First-principles data

Experimentally, BeS (F-43m) has a bulk modulus of 105 GPa. Calculations on B3 beryllium monosulfide with the RPA on the bulk modulus (on r2SCAN's orbitals) yield a bulk modulus by the RPA of 102 GPa. With DFT-r2SCAN, we obtain for LiCa3Al6O12 (P63mc) a net magnetic moment of 0.0 μB/atom. Calculations on AgCuGa$_2$Te$_2$Se$_2$ (C2) with r2SCAN+rVV10 yield a net magnetic moment of 0.0 μB/atom. Calculations on GeSiAs$_2$ (Pnma) with r2SCAN+rVV10 yield a density of 4.40 g/cm³ and a cohesive energy of 3.81 eV/atom. Calculations on Be$_7$SiN$_6$ (Pmm2) (temperature: 300) with DFT-r2SCAN yield a lattice thermal conductivity along c at 300 K by the Boltzmann equation in r2SCAN of 25.98 W/(m K). With r2SCAN+rVV10, we obtain for the (110) surface of NaThSb2 (Pbcm) a surface energy of 0.7 J/m2. In experiments on KLiCrO4 (Pna21), the volume is 15.01 Å³/atom (diffraction). Calculations on KLiCrO$_4$ (Cc) with DFT-r2SCAN yield a volume of 15 Å³/atom. Calculations on V$_2$WRe (Fm$\bar{3}$m) with DFT-r2SCAN yield a bulk modulus of 284 GPa. With DFT-r2SCAN, we obtain for K2HfO3 (Cmc21) a calculated band gap of 4.3 eV. Calculations on YbGaC$_3$ (P6/mmm) with DFT-r2SCAN yield a calculated band gap of 0.0 eV. Calculations on the Au$_3$Sn$_2$Si$_3$P$_6$(110) surface (I$\bar{4}$3m) with DFT-r2SCAN yield an ionization energy of 5.0 eV. Calculations on Li$_{13}$I$_{17}$ (Fmm2) with r2SCAN+D4 yield a volume of 30 Å³/atom. With DFT-r2SCAN, we obtain for CrRu$_3$B$_8$ (Pmm2) (spin-orbit: if heavy) a logarithmic mean energy of the phonons that couple in r2SCAN, with any correction for spin-orbit coupling of 33.9 meV and a product of λ and the phonons' mean square energy in r2SCAN, with any correction for spin-orbit coupling of 503 meV². With DFT-r2SCAN, we obtain for the (0001) surface of GeSe (germanium(II) selenide) (P6$_3$mc) a surface energy of 0.0 J/m2. With DFT-r2SCAN, we obtain for CdGa$_2$SiP$_4$ (P$\bar{4}$2m) a formation energy of -0.3 eV/atom. With DFT-r2SCAN, we obtain for Na$_6$BeO$_4$ (P6$_3$mc) a static dielectric constant of 8.